First-principles data

## trigonal ordered AlAs₀.₅Sb₀.₅ (P3m1)
GW (G₀W₀@PBE) results
calculated energy gap: 1.13 eV

## Si2CGe (R3m), +3% uniaxial strain along [0001]
PBEsol results
electronic DOS g(E_F): 0.257 states/eV per atom
energy difference ΔE with respect to the unstrained lattice: 8.386 meV per atom
uniaxial stress (+ tensile, − compressive): 5.338 GPa

## orthorhombic ordered Ge₀.₅Si₀.₅O₂ (Cmmm), -1.5% (001) biaxial strain
PBE0@PBE results
calculated smallest valence-to-conduction band gap at the same k-point: 5.488 eV

## WTeO6 (P4/mmm)
PBE results
remark: doubtful
length of lattice vector c: 7.645 Å

## tetragonal FeCo₆Pt intermetallic (P4/mmm), +0.75% (110) biaxial strain
PBEsol results
atomic volume: 11.4 Å³ per atom

## rhombohedral cobalt nickel silicide Co₃NiSi₄ (R3), -0.75% (0001) biaxial strain
CHGNet 0.3.0 (machine-learned potential) results
energy difference ΔE with respect to the unstrained lattice: 0.853 meV per atom
avg. in-plane stress (+ = tension): -1.664 GPa

## rhombohedral lead tin phosphide PbSnP₂ (R3m)
PBE+D3(BJ) results
atomic volume: 30.5 Å³ per atom

## orthorhombic yttrium tantalum niobium oxide Y₂TaNbO₈ (Immm), pressure: 20 GPa
PBE results
atomic volume: 12.3 Å³ per atom

## monoclinic Si₆Ge₅Sn (Cm), under +3% shear between [010] and [100]
PET-OMAD-S (machine-learned potential) results
energy difference ΔE with respect to the unstrained lattice: 1.976 meV per atom
shear component of the stress tensor: 0.926 GPa

## trigonal TiVS₃Se (P3m1), cell parameters taken from TiMoS₃Se
PBE+D3(BJ) results
calculated energy gap: 0.00 eV

## trigonal tellurium
PET-OMat-S (machine-learned potential) results
remark: doubtful: it relaxed to a cell whose proportions differ from the given one's by over 8%; without LO-TO splitting
maximum zone-center phonon frequency (no LO-TO splitting): 132 cm⁻¹
expt.: highest zone-centre phonon 141 cm⁻¹ (Raman at room temperature)

## cubic SrTiO3 (Pm-3m)
PBEsol results
ν_H: 0.238
v_L (polycrystal): 8.148 km s⁻¹
transverse acoustic velocity v_T in polycrystalline form: 4.777 km s⁻¹
Debye temperature from elastic constants: 692.4 K
expt.: Poisson's ratio 0.24, longitudinal speed of sound 8.029 km/s (perovskite, cubic, 298 K, Hill average of single-crystal constants, ultrasonic pulse), transverse speed of sound 4.78 km/s (perovskite structure, polycrystal), Debye temperature 689.6 K (perovskite, 298 K, from elastic constants, from room-temperature elastic constants)

## Hf3CrN4 (Pm-3m), on the lattice of Hf3TiN4
r2SCAN results
average DOS within approximately ±0.2 eV of the Fermi level: 0.256 states/eV per atom
spin polarisation near the Fermi level: 17.30 %
arithmetic mean of the Voigt and Reuss shear moduli: 180.2 GPa
E_Hill: 443.6 GPa
second-order elastic constant C11: 581.9 GPa
second-order elastic constant C12: 120.7 GPa

## tetragonal tantalum hafnium tungsten carbide TaHfWC₃ (I4mm)
PET-OMat-S (machine-learned potential) results
E_f: -0.47 eV/atom

## monoclinic In₅Al₃P₄As₄ (Cm)
HSE06 results
calculated energy gap: 1.51 eV

## ε-iron monosilicide
PBE results
atomic volume: 11.0 Å³ per atom